HSE06 gives trigonal PbSi5Ge6 (P3m1) (at 1 GPa) a calculated band gap of 0.00 eV.
HLE17 predicts that CrPt6Mn (P4/mmm) has a calculated band gap of 0.00 eV.
HSE06 predicts that orthorhombic Hf2ZrMoN2 (Amm2) has a calculated band gap of 0.00 eV.
PBEsol predicts that monoclinic Fe3Au5CoNi (Pm) has a calculated band gap of 0.00 eV.
Experiment gives unstrained Mo2B (I4/mcm) a band gap of 0 eV (a metal, no gap). PBEsol+DMFT gives tetragonal Mo2B (I4/mcm) (-0.5% uniaxial strain along [001]) a calculated band gap of 0.00 eV.
HSE06 predicts that tetragonal Co3Sn2Sb (P4/mmm) has a calculated band gap of 0.00 eV.
HSE12s predicts that hexagonal Zr2S (P6_3/mmc) (at 2.5 GPa) has a calculated band gap of 0.00 eV.
r2SCAN gives In4SiO8 (C2/m) a calculated band gap of 1.74 eV.
r2SCAN gives GeSi5C6 (P-4m2) a calculated band gap of 1.72 eV.
r2SCAN gives ZnCuMo2O8 (P-1) (at 4 GPa) a calculated band gap of 0.78 eV.
PBEsol gives scheelite-type KTcO4 (-0.8% biaxial strain in the (001) plane) a calculated band gap of 3.43 eV.
PBEsol+DMFT predicts that CaCuF6 (C2/m) has a calculated band gap of 0.00 eV.
In experiments on N2 (Pa-3), the optical gap is 8.5 eV (film, 6 K, VUV absorption). M06-SX predicts that orthorhombic N (C222_1) (at 1.5 GPa) has a calculated band gap of 9.86 eV.
HSE06 predicts that Ni4SnSb (P4mm) has a calculated band gap of 0.00 eV.
HSE06 predicts that rhombohedral CaCu2Al (R-3m) has a calculated band gap of 0.00 eV.
LAK predicts that tetragonal Hf3ZrO8 (I-42m) (-2% biaxial strain in the (001) plane) has a calculated band gap of 5.32 eV.
HSE12 predicts that rock-salt TaC (Fm-3m) (-3.6% biaxial strain in the (111) plane) has a calculated band gap of 0.00 eV.
MS-B86bl predicts that cubic TaMo2 (Fd-3m) (on the lattice of TaV2) has a calculated band gap of 0.00 eV.
HSE06 predicts that monoclinic Ir4BSi (C2/m) has a calculated band gap of 0.00 eV.
HSE06 predicts that monoclinic LiLa2NbO6 (P2_1/c) (+0.5% uniaxial strain along [001]) has a calculated band gap of 5.11 eV.
DD-RSH-CAM gives cubic CaSiO3 perovskite (Pm-3m) (-4.5% uniaxial strain along [001]) a calculated band gap of 7.69 eV.
HSE06 gives rhombohedral Mg2Hg2SSe3 (R3m) a calculated band gap of 0.88 eV.
evGW0@r2SCAN predicts that triclinic SrSbS4 (P-1) has a calculated band gap of 2.00 eV.
HSE06 predicts that tetragonal ZnAc2O4 (I4/mmm) has a calculated band gap of 2.33 eV.